First-principles data

At the r²SCAN+rVV10 level, InAl₄PSb₄ (I4̄, #82) (at 1 GPa) shows an electron effective mass of 0.31 m_e.

At the SOGGA level, Ti5Mo4Ru (P4/mmm) shows a volume of 14.9 Å³/atom.

At the DFT-PBEsol level, Na₂CdMnCl₆ (R3, #146) shows an electron effective mass of 1.21 m_e.

At the GFN1-xTB (tight binding) level, Nb8Cr (I4/mmm) (remark: without LO-TO splitting) shows a highest zone-center phonon of 211 cm-1.

At the r²SCAN+D3(BJ) level, ordered TiBr₂.₅Cl₀.₅ (Amm2, #38) shows a formation energy of -1.69 eV/atom.

At the GFN1-xTB (tight binding) level, Pd₇Tl (Fm3̄m, #225) shows a shear modulus (Hill average) of 21.85 GPa, a Young's modulus (Hill average) of 61.96 GPa, an elastic constant C11 of 141.8 GPa, an elastic constant C12 of 117.5 GPa, an elastic constant C44 of 32.37 GPa and a Poisson's ratio (Hill average) of 0.418.

According to DFT (LDA), BeO (Fm-3m) has a hole mass (harmonic mean over directions) of 0.943 m_e, a shear modulus (Hill average) of 178.0 GPa, a Young's modulus (Hill average) of 437.7 GPa, an elastic constant C11 of 369.0 GPa and an elastic constant C12 of 220.0 GPa. When BeO (P63mc) is measured, the shear modulus is 159.2 GPa. When BeO (α, P63mc) is measured, the Young's modulus is 386 GPa (99.5% BeO ceramic).

At the rVV10 level, C₂H₂Cl₄ (P2₁/c, #14) shows a volume of 17.3 Å³/atom.

According to TM, Fe₂ZnSi (P4/mmm, #123) (+1.5% uniaxial strain along [001]) has a magnetic moment of 0.34 μB/atom.

According to DFT-HSE06, NaLi2AcP2 (P-3m1) (-1.6% uniaxial strain along [0001]) has a mean transverse strain of 0.312 %.

According to DFT-r2SCAN, Ag₃PSe₄ (Pmn2₁, #31) has a bulk modulus of 42 GPa.

At the DFT (LDA) level, S (P1̄, #2) (at 1 GPa) shows a volume of 22.2 Å³/atom. Experimentally, S (Fddd) at ambient pressure has a volume of 25.52 Å³/atom (diffraction).

According to DFT-r2SCAN, wurtzite-stannite Ag₂HgSnSe₄ (-1% uniaxial strain along [001]) has a longest distance from Hg to its first shell of neighbours of 2.716 Å and a mean transverse strain of 0.358 %.

At the rSCAN level, WReS2Te2 (P-3m1) shows a density of states within about 0.4 eV of the Fermi level of 0.373 states/eV per atom.

At the rev-vdW-DF2 level, MnTe2 (Cmce) shows a magnetic moment of 0.91 μB/atom.

According to DFT-PBEsol, Co₆PtPd (P4/mmm, #123) (+3.6% uniaxial strain along [110], other dimensions held) has a density of states within about 0.2 eV of the Fermi level of 1.188 states/eV per atom, a spin polarisation near the Fermi level of -73.69 %, a largest spin moment on one atom of 1.804 μB and a uniaxial stress, positive in tension of 12.45 GPa.